Simulation summary

Compound	Space group	Case	observed	Functional	Remark	Result
clinoenstatite (MgO3Si)	-	(010)-plane biaxial strain: +1.6%	-	SevenNet-l3i5 (machine-learned potential)	-	energy relative to the unstrained cell 3.475 meV/atom; mean in-plane stress, positive in tension 3.110 GPa
CNb2	P-3m1	at a pressure of 6 GPa	-	PBE	-	volume 13.8 Å³/atom
AlBNP	P3m1	(0001)-plane biaxial strain: +1%	-	PBE	-	strain normal to the (0001) plane -0.284 %
O6Pb2TiZr	P4mm	-	PbZr0.5Ti0.5O3 (alloy, P4mm): refractive index 2.54 (film, ellipsometry at 633 nm); PbZr0.5Ti0.5O3 (perovskite, P4mm): electronic permittivity 5.64 (film, spectroscopic ellipsometry)	PBE	-	lowest optical phonon at the zone centre (negative if imaginary) 46.15 cm⁻¹; mean electronic relative permittivity 6.172; long-wavelength refractive index (mean over directions) 2.484; birefringence (extraordinary less ordinary index) -0.085
Ta2PdS6	-	sheet, +3.2% biaxial strain in its plane	-	LDA	-	calculated band gap 0.00 eV
BaO6PbTi2	Pmm2	-	-	PBEsol	-	formation energy -2.82 eV/atom
ordered Sn0.5Ge0.5	P63mc	-	-	PBE	-	lattice constant a 4.375 Å; lattice constant c 7.193 Å; density 5.329 g/cm³; mean distance to the nearest neighbour 2.682 Å
NiRuSi	F-43m	-	-	LDA	-	volume 13.2 Å³/atom
InAs	P63/mmc	-	InAs (F-43m): highest zone-centre phonon 214.8 cm⁻¹	GFN1-xTB (tight binding)	doubtful: it relaxed to a cell whose proportions differ from the given one's by over 8%; without LO-TO splitting	highest zone-center phonon frequency 229 cm-1
Ag3Li	P63/mmc	(0001)-plane biaxial strain: +3%	-	LDA (VWN)	-	calculated band gap 0.00 eV
EuMn4P4Sc	P2/m	+2.4% uniaxial strain parallel to [010]	-	SevenNet-0 (machine-learned potential)	-	volume 16.2 Å³/atom
chalcopyrite ZnSiAs2	I-42d	-	-	PBEsol	-	mean electron effective mass 0.34 m_e